Crystal  Space group  Functional  Remark  Calculated band gap [eV]  observed
NaWB3O8  P1  HSE06  -  4.55  -
Li2HgBr4  Pmn21  r2SCAN+rVV10  -  2.81  -
Hg2SiSe4  I-4  r2SCAN+rVV10  -  1.14  -
KNa2S  P-3m1  r2SCAN  -  0.00  -
Y2WRuB4  P21/m  r2SCAN  -  0.00  -
chalcopyrite copper aluminum sulfide  -  DD-r2SCANH with spin-orbit coupling  -  3.48  band gap 3.5 eV (optical absorption and thermoreflectance)
alpha-NaAlO2  R-3m  HSE06  -  6.95  -
orthorhombic neodymium manganite  -  r2SCAN  4f levels left out  0.00  -
Cd2GeSe4  I-42m  HSE06  -  2.36  -
Cd(NH3)2Br2  Cmm2  HSE06+D3  -  4.60  -
Cd3PI3  Pmm2  G0W0 with spin-orbit coupling  -  2.51  -
Ca2PCl  R-3m  DD-r2SCANH  -  2.81  -
KTaB2O6  Pmn21  HSE06  -  5.34  -
Li3(NH2)2Br  Immm  HSE06+D3  -  4.67  -
MnZn2As2  P-3m1  HSE06  -  0.48  -
Mo2B2TeSe5  P3m1  HSE06  -  1.07  -